Simulation summary

Cd12Se9TeS2 (Cm) was studied in PET-OMat-S (machine-learned potential), where its formation energy from the elements equals -0.61 eV per atom. monoclinic Ga₂In₄P₃SbAs₂ (Cm) was studied in PBE+rVV10L (remark: doubtful: it includes the strain energy of another functional's geometry), where its formation energy from the elements equals -0.18 eV per atom. Within DFT (PBE), orthorhombic ZnPtCa₂ (Amm2) is found to have a formation energy from the elements of -0.63 eV per atom. A sheet of GeSb2S2Te2 (R3m) (1 layer) was studied in r²SCAN+rVV10, where its formation energy from the elements equals -0.08 eV per atom. tetragonal RuFe₃Cr₄N₂ (I4/mmm) was studied in DFT (PBEsol) (remark: doubtful), where its formation energy from the elements equals -0.19 eV per atom. orthorhombic ordered In₀.₈Ga₀.₂As (Imm2) was studied in WC (remark: doubtful: it includes the strain energy of another functional's geometry), where its formation energy from the elements equals -0.21 eV per atom. spinel zinc indate (Fd-3m) was studied in MACE-MPA-0 (machine-learned potential), where its formation energy from the elements equals -1.67 eV per atom. Within DFT (PBEsol), monoclinic AlGa₂As₃ (Cc) is found to have a formation energy from the elements of -0.34 eV per atom. A sheet of TaSnS2Se2 (Pm) (1 layer) was studied in PBE+D3(BJ), where its formation energy from the elements equals -0.57 eV per atom. In the lab, TiSi (Pnma) shows a formation enthalpy of -145 kJ/mol, or -0.752 eV/atom (direct reaction calorimetry). orthorhombic titanium monosilicide (Cmmm) was studied in DFT (PBE), where its formation energy from the elements equals -0.53 eV per atom. rhombohedral ordered Hf₀.₈Ti₀.₂N (R-3m) was studied in PET-OMat-S (machine-learned potential), where its formation energy from the elements equals -1.79 eV per atom. Within r2SCAN meta-GGA, MoSeTe (P63mc) (remark: doubtful: it includes the strain energy of another functional's geometry) is found to have a formation energy from the elements of -0.50 eV per atom. When Mg2Si (Fm-3m) is measured, the formation enthalpy is -0.23 eV/atom. cubic magnesium silicide (Fm-3m) was studied in DFT (PBEsol), where its formation energy from the elements equals -0.16 eV per atom. Within r²SCAN+D3(BJ), monoclinic Pt₂TiS₂Se₄ (Cm) is found to have a formation energy from the elements of -0.74 eV per atom. Within PET-OMAD-S+D3(BJ) (machine-learned potential), a sheet of Mo2SSe3 (Pmn21) (1 layer) is found to have a formation energy from the elements of -0.64 eV per atom. As measured, TiO2 (phase not stated) has a formation enthalpy of -912 kJ/mol (298 K). TiO2(B) (C2/m) was studied in LAK (remark: doubtful: it includes the strain energy of another functional's geometry), where its formation energy from the elements equals -3.40 eV per atom. HInO2 (Pmn21) was studied in PBE+D4 (remark: doubtful: it includes the strain energy of another functional's geometry), where its formation energy from the elements equals -1.48 eV per atom. cubic InAu₄Y (F-43m) was studied in DFT-LDA, where its formation energy from the elements equals -0.48 eV per atom. Within DFT (PBE), monoclinic InSn (C2/m) (remark: doubtful: it includes the strain energy of another functional's geometry) is found to have a formation energy from the elements of 0.04 eV per atom. A 2D sheet of rhombohedral WSSe (R3m) (1 layer) was studied in PBEsol+D3(BJ)-ATM, where its formation energy from the elements equals -0.66 eV per atom. In4As3Sb (I-42m) was studied in r2SCAN meta-GGA (remark: doubtful: it includes the strain energy of another functional's geometry), where its formation energy from the elements equals -0.35 eV per atom. rhombohedral ordered Zr₀.₂Ti₀.₈N (R-3m) was studied in r2SCAN meta-GGA, where its formation energy from the elements equals -1.91 eV per atom. Within r2SCAN meta-GGA, Ge2BiSb3Te8 (Cm) (remark: doubtful: it includes the strain energy of another functional's geometry) is found to have a formation energy from the elements of -0.03 eV per atom. Within PET-OMAD-S (machine-learned potential), rhombohedral ordered Cd₀.₆Hg₀.₄Te (R3m) is found to have a formation energy from the elements of -0.28 eV per atom.